crystal	symmetry	lab value	theory	result
α-quartz GeO2	-	volume = 13.53 Å³/atom (diffraction)	MACE-MPA-0 (machine-learned potential)	average volume per atom 14.4 Å3/atom
Mg6SeS2Te3	P-62m	-	DFT-PBE	ω_max(Γ) of the simulation cell 346.4 1/cm; excess enthalpy over a mechanical mixture of P-6m2 Mg2STe and P-6m2 Mg2SeTe -0.106 meV per atom